Computed values

Task: estimate the LDA result for chalcopyrite ZnGeAs2 [I-42d] (+1.5% uniaxial strain along [001]).
Answer: energy relative to the unstrained cell 1.190 meV/atom and uniaxial stress, positive in tension 1.164 GPa

Q: What does PBE give for PtGa2 [I4/mcm, tetragonal]?
A: The volume is 17.0 Å³/atom.
In experiments on PtGa2 (Fm-3m), the volume is 17.21 Å³/atom (diffraction).